First-principles data

When cubic Cu3SbTe4 (P-43m) is calculated with HSE06, the average DOS within approximately ±0.4 eV of the Fermi level is 0.210 states/eV per atom. We ran HISS+SOC on V2Ta (P-3m1) and found that its average DOS within approximately ±0.2 eV of the Fermi level is 1.049 states/eV per atom and its Fermi velocity averaged over the Fermi surface is 3.113 10⁵ m/s. When orthorhombic Au3Cu5 (Cmmm) (at 3 gigapascals) is calculated with rev-vdW-DF2, the average DOS within approximately ±0.2 eV of the Fermi level is 0.290 states/eV per atom. When trigonal InNaSe2 (P-3m1) is calculated with PBEsol (remark: doubtful), the low-frequency dielectric constant is 16.4. We ran r2SCAN on cubic InNiScZn (F-43m) and found that its average DOS within approximately ±0.2 eV of the Fermi level is 0.467 states/eV per atom, its Fermi velocity averaged over the Fermi surface is 4.647 10⁵ m/s, its intraband plasma frequency ωp (isotropic average) is 4.271 eV and its ρ0λ averaged over transport directions is 14.04 10⁻¹⁶ Ω m². We ran HSE06 on Cs2MgH4 (I4/mmm) (-2.4% biaxial strain in the (100) plane) and found that its calculated min. direct gap is 4.243 eV. We ran r2SCAN+D3(BJ) on trigonal GeInSbSe (P3m1) (lattice parameters set to GeGaSbSe values) and found that its average nearest-neighbor distance is 2.598 Å and its mean In-site bond distance (CN = 4) is 2.609 Å. When CsCl-type ruthenium monosilicide ([111] axis strained uniaxially by -2.4%) is calculated with HSE06, the average DOS within approximately ±0.2 eV of the Fermi level is 0.123 states/eV per atom, the E(ε) − E(0) is 5.702 meV atom⁻¹ and the uniaxial stress (tension positive) is -6.100 GPa. When tetragonal AsNi5Si (P4/mmm) ([001] axis strained uniaxially by -1%) is calculated with r2SCAN, the average DOS within approximately ±0.2 eV of the Fermi level is 0.568 states/eV per atom, the E(ε) − E(0) is 0.373 meV atom⁻¹ and the uniaxial stress (tension positive) is -0.861 GPa. When tetragonal Au4BrClK6 (I4/mmm) is calculated with evGW@r2SCAN, the calculated bandgap energy is 1.61 eV. We ran r2SCAN on rhombohedral CsAuF6 (cesium hexafluoroaurate) (R-3m) and found that its atomic volume is 18.6 Å^3/atom. When monoclinic Al4Po2Se3 (C2/m) is calculated with PBEsol, the average DOS within approximately ±0.2 eV of the Fermi level is 0.283 states/eV per atom. In experiments on BN (F-43m), the volume is 5.91 Å³/atom (diffraction). When hexagonal BN (boron nitride) (P63/mmc) (starting from the NiAs-type structure) is calculated with r2SCAN+rVV10, the atomic volume is 5.4 Å^3/atom. When tetragonal TiVW (P4/nmm) is calculated with MACE-MPA-0 (machine-learned potential), the heat of formation is 0.00 eV atom⁻¹. When tetragonal AgCuSc2 (P4/mmm) is calculated with OFR2, the heat of formation is -0.27 eV atom⁻¹. We ran SevenNet-0 (machine-learned potential) on cubic Co4ScTi (F-43m) and found that its lowest optical phonon frequency at Γ (imaginary shown as negative) is 106.1 cm⁻¹.